Computed values

CdSn2O2Br2, N_O in a sheet, 10% N doping
functional: LDA
ionization energy: 6.03 eV

SiAsS, neutral As_S in a sheet, supercell size: 36 atoms
functional: HSE06
remark: doubtful
ionization energy: 6.06 eV

AuSnInSe3 (Cmcm), (010) surface, 13.9 Å film
functional: r²SCAN
ionization energy: 5.13 eV

kaolinite (H4Al2Si2O9), nanosheet, N = 2 layers
functional: TASK
remark: doubtful
ionization energy: 8.75 eV

rhombohedral GaGeSe (R-3m, rhombohedral), nanosheet, N = 2 layers
functional: HISS
ionization energy: 5.61 eV

tetragonal ReCr2O6(1 0 1) (P4_2/mnm, tetragonal), film thickness 8.0 Å
functional: HISS
ionization energy: 6.13 eV

monoclinic potassium pentaselenide(1 1 0) (C2/m, monoclinic), film thickness 12.3 Å
functional: PBEsol
ionization energy: 3.60 eV

yttrium bromide, neutral Br_Y in a sheet, supercell size: 32 atoms
functional: HSEsol
ionization energy: 7.50 eV

BeCd4Te5 (Imm2), (100) surface, 8.9 Å film
functional: r²SCAN
ionization energy: 5.59 eV

monoclinic SnGe4Si(0 1 0) (Cm, monoclinic), 4.1 Å thick hydrogen-passivated film
functional: PBEsol
ionization energy: 4.89 eV

orthorhombic vanadium diselenide (Cmce, orthorhombic), nanosheet, 1-layer-thick film
functional: v2-sregTM
ionization energy: 5.81 eV

tetragonal lithium oxide(0 0 1) (P4_2/mnm, tetragonal), film thickness 9.2 Å
functional: PBEsol
ionization energy: 4.86 eV

monoclinic MgSnZn2O4(0 1 0) (Cm, monoclinic), film thickness 6.7 Å
functional: HSE06
ionization energy: 5.15 eV

tetragonal ordered PbSe0.75Te0.25(1 1 0) (P4/mmm, tetragonal), film thickness 6.2 Å
functional: HSE06
ionization energy: 4.68 eV

MgZn3Te4, (11-20) film, about 11 Å thick, with Se for the outermost Te
functional: HSE06
ionization energy: 5.90 eV

magnesium fluoride, thin film exposing the (110) face, thickness of about 10 Å, with substitution of the outermost F by Br
functional: HISS
ionization energy: 6.04 eV

orthorhombic GaAl3BAs5(1 0 0) (Imm2, orthorhombic), film thickness 7.7 Å
functional: r²SCAN
ionization energy: 5.20 eV

tetragonal Cs2PbF2Cl2(1 0 0) (I4/mmm, tetragonal), film thickness 7.3 Å
functional: r²SCAN
ionization energy: 5.34 eV

Hf3S2SeTe3 (P31m), sheet, 1 layer
functional: optB88-vdW
remark: doubtful
ionization energy: 4.91 eV

Hf3TiS5Se3, neutral V_Hf (site 2 of 3) in a sheet, supercell size: 36 atoms
functional: HSE06
remark: doubtful
ionization energy: 6.29 eV

triclinic BaI4(1 0 0) (P-1, triclinic), film thickness 11.5 Å
functional: r²SCAN
ionization energy: 6.27 eV

monoclinic stannous chloride (C2/m, monoclinic), nanosheet, 1-layer-thick film
functional: r²SCAN
remark: doubtful: the cells may differ in a second way, such as a distortion that only some of them made, so their differences needn't come from the stated change
ionization energy: 6.50 eV
experiment: SnCl2 (Pnma): ionisation energy 6.6 eV (film, UPS)

monoclinic Sb6SeTe8 (C2/m, monoclinic), nanosheet, N = 2 layers
functional: PBEsol+D3(BJ)
ionization energy: 4.84 eV

orthorhombic ordered BaSe0.5Te0.5(1 0 0) (Pmmn, orthorhombic), film thickness 11.9 Å
functional: HSE06
ionization energy: 4.33 eV

tetragonal SrZnAsF(1 0 0) (P4/nmm, tetragonal), film thickness 6.1 Å
functional: HSE06
ionization energy: 3.88 eV

monoclinic Pb2Ti3O8(1 1 0) (C2/m, monoclinic), film thickness 16.0 Å
functional: r²SCAN
ionization energy: 5.45 eV

BaSrW2O8 (I-4m2), (100) surface, 11.8 Å film
functional: vdW-DF3-opt1
ionization energy: 7.39 eV

trigonal CaZnO2(10-10) (P3_121, trigonal), film thickness 15.7 Å
functional: PBEsol+D3(BJ)
ionization energy: 4.43 eV

cesium bromide, thin film exposing the (10-10) face, thickness of about 13 Å, with substitution of the outermost Cs by Rb
functional: HSE06
ionization energy: 5.87 eV

CsZnInP2 (C2/m), (110) surface, 11.9 Å film
functional: MS-PBEl
ionization energy: 3.10 eV

arsenopyrite-type FeAsSe(0 1 0), film thickness 11.6 Å
functional: r2SCAN+rVV10
ionization energy: 4.83 eV

trigonal RaCa2As2(11-20) (P-3m1, trigonal), film thickness 4.9 Å
functional: PBEsol
ionization energy: 3.43 eV